Pb5SeTe4 (space group R-3m), -4.5% uniaxial strain along [11-20] by LDA => volume per atom 30.5 A^3/atom
LaO3Y (space group P3m1), at 7.5 GPa by vdW-DF-cx => volume per atom 14.1 A^3/atom
rutile CoF2, -3.6% biaxial strain in the (001) plane by r2SCAN => volume per atom 11.1 A^3/atom; vs experimental value: unstrained CoF2 (P42/mnm): volume 11.69 Å³/atom (diffraction)
AsGaInP (space group P3m1) by PET-OMAD-S (machine-learned potential) => volume per atom 24.1 A^3/atom
MoSe7TeW3 (space group Pm), -1.5% biaxial strain in the (001) plane by PBE+D3(BJ) => volume per atom 20.6 A^3/atom
luzonite-type As4GaIn3 (space group P-43m), -4.5% uniaxial strain along [110] by LDA => volume per atom 25.5 A^3/atom
F5Li2Na3 (space group I4/mmm) by SevenNet-l3i5 (machine-learned potential) => volume per atom 11.4 A^3/atom
MoN2W (space group P3m1), P3m1 order with 6% unlike pairs by r2SCAN => volume per atom 10.1 A^3/atom
KLaO6Ti2 (space group Pmm2), -1.2% uniaxial strain along [001] by PET-OMAD-S (machine-learned potential) => volume per atom 11.9 A^3/atom
Li2Ca4ZnCd (space group R-3m) by LDA => volume per atom 24.9 A^3/atom
α-Cl3Mo by rVV10 => volume per atom 22.7 A^3/atom; vs experimental value: volume 22.22 Å³/atom (diffraction)
K2AgF4 (space group I4/mmm), -0.75% biaxial strain in the (110) plane by PET-MAD-S 1.6 (machine-learned potential) => volume per atom 17.4 A^3/atom; vs experimental value: unstrained K2AgF4 (Cmce): volume 17.95 Å³/atom (200 K, diffraction)
Co3O4 (space group Fd-3m) by MACE-MPA-0 (machine-learned potential) => volume per atom 10.2 A^3/atom; vs experimental value: volume 9.43 Å³/atom (296 K, diffraction)
GeSi3 (space group R-3m) by r2SCAN => volume per atom 20.7 A^3/atom
Al6PAs5 (space group P3m1) by PET-OMat-S (machine-learned potential) => volume per atom 23.1 A^3/atom
Mo2SSe3 (space group P-3m1), P-3m1 order with 5% unlike pairs by GFN1-xTB (tight binding) (remark: doubtful: it relaxed to a cell whose proportions differ from the given one's by over 8%) => volume per atom 19.7 A^3/atom
GeIrPtSi (space group Pm), +1% biaxial strain in the (010) plane by PET-OMat-S (machine-learned potential) => volume per atom 15.7 A^3/atom
H6ZnZr (space group R-3m) by PBEsol => volume per atom 6.6 A^3/atom
GeSi2 (space group P3m1) by PBEsol => volume per atom 20.8 A^3/atom
FeS4Ti2 (space group C2/m) by SevenNet-0 (machine-learned potential) => volume per atom 15.7 A^3/atom
AlCu (space group Pm-3m) by AM05 => volume per atom 12.9 A^3/atom; vs experimental value: AlCu (C2/m): volume 14.03 Å³/atom (diffraction)
Cs2F6Pb (space group Fm-3m), at 2 GPa by PET-OMAD-S (machine-learned potential) => volume per atom 19.5 A^3/atom
2H-AlAuO2, -0.5% biaxial strain in the (0001) plane by SevenNet-0 (machine-learned potential) => volume per atom 11.4 A^3/atom
MoSi4W (space group P2), -2.4% biaxial strain in the (001) plane by PBEsol => volume per atom 12.9 A^3/atom
Hg5S3Se2 (space group R3m) by PBE => volume per atom 28.5 A^3/atom
O6PdSr3V (space group R-3c) by PBE+U => volume per atom 14.0 A^3/atom
GeSi2W5 (space group Ima2), -1.2% biaxial strain in the (100) plane by PET-MAD-S 1.6 (machine-learned potential) => volume per atom 14.3 A^3/atom
BiLiO12V4 (space group P-1) by LDA+U => volume per atom 11.4 A^3/atom
AlGa2P3 (space group Imm2) by rSCAN => volume per atom 20.3 A^3/atom
FeMnNi6 (space group Cmmm), -1.5% biaxial strain in the (001) plane by PBEsol => volume per atom 10.6 A^3/atom
Ga8SSe7 (space group P3m1) by PBE+D3(BJ) => volume per atom 24.0 A^3/atom
Ga3AlSb2As2 (space group P-4m2) by SevenNet-l3i5 (machine-learned potential) => volume per atom 26.8 A^3/atom